Calculated properties

tetragonal Rh3Pt3Au2Zn4 in I4/mmm, no. 139, -2.4% uniaxial strain along [001] / r2SCAN-L / electronic density of states near the Fermi level (within about 0.4 eV) 0.673 states/eV per atom
ZrTiSi2 in Pmn21 / DFT (r2SCAN) / E_f -0.88 eV atom⁻¹
rhombohedral TlFeB2O6 in R-3, no. 148, on the lattice of InFeB2O6 / DFT-PBEsol / lowest zone-center optical phonon frequency (negative if imaginary) 135.7 cm-1
moissanite-6H (silicon carbide), +1.6% biaxial strain in the (0001) plane / DFT-PBEsol / lowest zone-center optical phonon frequency (negative if imaginary) 139.8 cm-1 / κl,avg (300 K) 280.8 W m⁻¹ K⁻¹ / lattice thermal conductivity κ⊥ (normal to c) at 300 K 317.1 W m⁻¹ K⁻¹ / lattice thermal conductivity κL along c at 300 K 208.1 W m⁻¹ K⁻¹ / lattice thermal conductivity (κxx + κyy + κzz)/3 at 300 K with one isotope per element 311.7 W m⁻¹ K⁻¹ [experiment: unstrained SiC (6H, P63mc): thermal conductivity 4.9 W/(cm K) (300 K), thermal conductivity 490 W/(m K) (single crystal, in the basal plane, 300 K, high purity), thermal conductivity 273 W/(m K) (single crystal, along c, 300 K, semi-insulating)]
Sc2Mn3Fe in R-3m / DFT (r2SCAN) / net magnetization 0.67 μ_B/atom
tetragonal As3S3O2 in I4/mmm, no. 139 / DFT (LDA) (remark: doubtful: it includes the strain energy of another functional's geometry) / E_f -0.57 eV atom⁻¹
YScIn2N4 in R3m / DFT (r2SCAN) / mh* (harmonic average over directions) 0.435 m_0
MgZnSSe in R3m, at 1 GPa / DFT (r2SCAN) / static k value 7.8
FeIr3 in P4/mmm, +3.6% biaxial strain in the (110) plane / DFT (r2SCAN) / electronic density of states near the Fermi level (within about 0.4 eV) 0.985 states/eV per atom / maximum phonon frequency at Γ (simulation cell) 190.7 cm-1 / maximum local spin moment 3.350 μ_B / ΔE vs. the undeformed cell 64.24 meV atom⁻¹ / average in-plane normal stress (+ tensile, − compressive) 19.22 GPa
spinel cadmium indate in Fd-3m, no. 227, -1.2% biaxial strain in the (111) plane / r2SCAN+rVV10 / ΔE vs. the undeformed cell 3.071 meV atom⁻¹ / average in-plane normal stress (+ tensile, − compressive) -3.002 GPa
tetragonal V3In in P4/mmm, no. 123 / HISS / average volume per atom 14.8 Å³/atom
cubic WFe2 in Fd-3m, no. 227 / r2SCAN+rVV10 / E_f 0.15 eV atom⁻¹
cubic SrAlO3 in Pm-3m, no. 221 / BEEF-vdW / electronic density of states near the Fermi level (within about 0.4 eV) 0.766 states/eV per atom / maximum phonon frequency at Γ (simulation cell) 682.1 cm-1
V5Pd in P4/mmm / DFT-PBEsol / C33 299.6 GPa / C44 22.33 GPa / polycrystalline Poisson's ratio ν (Hill average) 0.405 / longitudinal sound velocity vl (polycrystalline) 5.847 km/s / transverse elastic wave velocity in the polycrystal 2.341 km/s / Debye temperature from elastic constants 333.9 K
hexagonal AuZn in P-6m2, no. 187, on the lattice of AuAl / DFT-PBEsol / theoretical energy gap 0.00 eV [experiment: unstrained AuZn (CsCl type, Pm-3m): band gap 0 eV (a metal, no gap)]
triclinic Ga7N3Sb2As2 in P1, no. 1 / optB88-vdW (remark: doubtful: it includes the strain energy of another functional's geometry) / E_f -0.12 eV atom⁻¹
HfZr2O6 in Cm / DFT-PBEsol / me* 1.13 m_0
cubic Ti3Sn in Pm-3m, no. 221, +1% uniaxial strain along [111] / hybrid DFT (HSE06) / lowest zone-center optical phonon frequency (negative if imaginary) 122.4 cm-1
tetragonal zirconium monotelluride in P4/nmm, no. 129, -2.4% biaxial strain in the (001) plane / rVV10 / average volume per atom 25.9 Å³/atom [experiment: unstrained ZrTe (P-6m2): volume 23.68 Å³/atom (diffraction)]
tetragonal PtNi5Sn2 in I4/mmm, no. 139 / MS0 (remark: doubtful: it includes the strain energy of another functional's geometry) / E_f -0.23 eV atom⁻¹
orthorhombic AlIn3AsBi3 in Pmm2, no. 25 / hybrid DFT (HSE06) / E_f -0.12 eV atom⁻¹
trigonal LaZrSbO6 in P312, no. 149 / DD-RSH-CAM / theoretical energy gap 6.57 eV
rhombohedral Ti3Ru4Al in R-3m, no. 166 / DFT-PBEsol / phonon-limited basal-plane resistivity at 300 K 15.37 μΩ·cm / ρph(300 K) along c 14.11 μΩ·cm / total EPC strength λ 0.260 / electronic mean free path at T = 300 K 12.68 nm
tetragonal LaYO2H2 in P-4m2, no. 115, 1 + 1 superlattice / DFT-PBEsol / bulk modulus K 121 GPa